With PBE0, we obtain for BeCl2 (I-43m) a calculated E_g of 8.72 eV.

Experimentally, Li1 Nb3 O8 (P21/c) has a band gap of 3.71 eV (powder, diffuse reflectance). Calculations on Li1 Nb3 O8 (#15) with hybrid DFT (HSE06) yield a calculated E_g of 4.46 eV.

With DFT (r2SCAN), we obtain for Ba1 O24 Sn3 Sr4 Ti8 (#47) a calculated E_g of 1.34 eV.

Calculations on Bi8 O28 Ti5 Zr3 (#1) with r²SCANh yield a calculated E_g of 3.82 eV.

Calculations on Mo8 O26 Zr1 (#2) with an optimally tuned hybrid with spin-orbit coupling yield a calculated E_g of 3.12 eV.

In the lab, Te1 Zn1 (F-43m) shows a band gap of 2.2 eV (approximate). With DD-RSH-CAM with spin-orbit coupling, we obtain for Te1 Zn1 (#216) a calculated E_g of 2.50 eV.

Calculations on Hg1 Na1 Rb1 Sn1 Te4 (#82) with DD-RSH-CAM with spin-orbit coupling yield a calculated E_g of 1.75 eV.

Calculations on B8 Ca1 O16 Sr3 (#32) with hybrid DFT (HSE06) yield a calculated E_g of 6.97 eV.

Measurements on Ga2 Te5 (I4/m) find a smallest direct gap of 1.36 eV (film, optical absorption corrected for scattering). With hybrid DFT (HSE06), we obtain for Ga2 Te5 (#124) a calculated E_g of 0.00 eV.

In the lab, O3 Sb2 (phase not stated) shows a band gap of 4.2 eV. With DFT (r2SCAN), we obtain for O3 Sb2 (#45) (non-spin-polarized) a calculated E_g of 2.53 eV.

With hybrid DFT (HSE06), we obtain for huttonite (ThSiO₄) a calculated E_g of 6.92 eV.

With hybrid DFT (HSE06), we obtain for Ag3 P6 Si3 Sn2 (#217) a calculated E_g of 0.51 eV.

Calculations on O6 Pb1 Sn1 Ti2 (#160) with DD-r²SCANH with spin-orbit coupling yield a calculated E_g of 2.95 eV.

Calculations on Hf1 N6 Ti2 Zn3 (#157) with an optimally tuned hybrid with spin-orbit coupling yield a calculated E_g of 2.30 eV.

With hybrid DFT (HSE06), we obtain for C1 F20 In5 N2 O4 Ta5 (#99) a calculated E_g of 4.12 eV.

With DFT (r2SCAN), we obtain for Ag1 Ga1 P4 Si1 Sn1 (#82) a calculated E_g of 0.80 eV.

Calculations on Hg1 Np1 O4 (#65) with r²SCAN+U yield a calculated E_g of 1.65 eV.

With r²SCAN+U, we obtain for Na2PbNiO4 (I212121) a calculated E_g of 1.16 eV.

Calculations on C2 Hf3 Mg1 N2 (#166) with hybrid DFT (HSE06) yield a calculated E_g of 0.00 eV.

With hybrid DFT (HSE06), we obtain for chalcopyrite BeSnAs₂ a calculated E_g of 1.34 eV.

Calculations on Al3 La1 Pt1 (#107) with DFT (r2SCAN) yield a calculated E_g of 0.00 eV.

Calculations on Cs2 I4 O11 (#4) with HSEsol yield a calculated E_g of 4.28 eV.

Calculations on Re14 Ru1 W1 (#187) with DFT (r2SCAN) yield a calculated E_g of 0.00 eV.

With DD-RSH-CAM with spin-orbit coupling, we obtain for Rb2 Sn1 Te4 (#11) a calculated E_g of 1.58 eV.